Simulation summary

formula  space group  system  method  result  experiment
HfTi₃Si₄  Pm  -0.5% (001) biaxial strain  DFT-PBEsol  lattice constant a 5.010 Å; cell parameter along the b axis 3.636 Å; lattice constant c 6.593 Å; density ρ 6.006 g/cc; mean distance to the closest neighbouring atom 2.485 Å; shortest bond length from Ti to its first coordination sphere 2.539 Å  -
PbSnS₂  Pmc2₁  -  rev-vdW-DF2  lattice constant a 4.108 Å; cell parameter along the b axis 4.278 Å; lattice constant c 11.53 Å; density ρ 6.394 g/cc; mean distance to the closest neighbouring atom 2.672 Å  PbSnS2 (teallite, Pnma): density = 6.36 g/cm³ (measured on mineral)
ScNbO₄ (scandium niobate)  Cmmm  -  DFT-PBE  lattice constant a 6.693 Å; cell parameter along the b axis 6.906 Å; lattice constant c 3.129 Å; density ρ 4.635 g/cc; mean distance to the closest neighbouring atom 2.004 Å  -
RbGa₃  I-4m2  -2.4% (100) biaxial strain  DFT-PBE  lattice constant a 6.421 Å; lattice constant c 14.88 Å; density ρ 4.790 g/cc; mean distance to the closest neighbouring atom 2.814 Å; shortest bond length from Ga to its first coordination sphere 2.490 Å; distance from Ga to its farthest first-shell neighbor 2.863 Å  unstrained RbGa3 (I-4m2): a = 6.315 Å (single crystal, single-crystal X-ray diffraction)
HfTiO₄ (hafnium titanate)  Pc  +3.6% strain applied along the [010] axis  DFT-PBE  lattice constant a 4.959 Å; cell parameter along the b axis 5.164 Å; lattice constant c 5.282 Å; density ρ 7.212 g/cc; mean distance to the closest neighbouring atom 1.937 Å; shortest bond length from O to its first coordination sphere 1.852 Å  unstrained HfTiO4 (Pbcn): density = 7.21 g/cm³
B20 cobalt monosilicide  -  -  DFT-PBEsol  lattice constant a 4.383 Å; density ρ 6.864 g/cc; mean distance to the closest neighbouring atom 2.296 Å  a = 4.447 Å (FeSi type (B20), X-ray diffraction), density = 6.58 g/cm³
WHfS₄  P-6m2  -0.8% (0001) biaxial strain  rev-vdW-DF2  lattice constant a 3.309 Å; lattice constant c 12.33 Å; density ρ 6.963 g/cc; mean distance to the closest neighbouring atom 2.477 Å; shortest bond length from W to its first coordination sphere 2.448 Å; distance from W to its farthest first-shell neighbor 2.448 Å  -
Ga₆P₅As  P3m1  -  DFT-PBEsol  lattice constant a 3.871 Å; lattice constant c 18.97 Å; density ρ 4.373 g/cc; mean distance to the closest neighbouring atom 2.360 Å  -
TiGeSi  F222  -  DFT-PBEsol  lattice constant a 4.882 Å; cell parameter along the b axis 8.355 Å; lattice constant c 8.632 Å; density ρ 5.606 g/cc; mean distance to the closest neighbouring atom 2.575 Å; shortest bond length from Si to its first coordination sphere 2.574 Å  -
Ca₂PH  P-6m2  under an applied pressure of 6 GPa  DFT-r2SCAN  lattice constant a 4.550 Å; lattice constant c 5.313 Å; density ρ 1.955 g/cc; mean distance to the closest neighbouring atom 2.627 Å; avg. NN distance at the Ca site (5 neighbors) 2.639 Å  -
Ca2AuN  Fm-3m  -  DFT-r2SCAN  lattice constant a 6.716 Å; density ρ 6.385 g/cc; mean distance to the closest neighbouring atom 2.908 Å; shortest bond length from Ca to its first coordination sphere 2.908 Å; distance from Ca to its farthest first-shell neighbor 2.908 Å  -
Al₂Ga₂P₃As  Pm  -0.8% strain applied along the [100] axis  DFT-PBEsol  lattice constant a 6.343 Å; cell parameter along the b axis 3.891 Å; lattice constant c 6.735 Å; density ρ 3.609 g/cc; mean distance to the closest neighbouring atom 2.368 Å; shortest bond length from Ga to its first coordination sphere 2.360 Å  -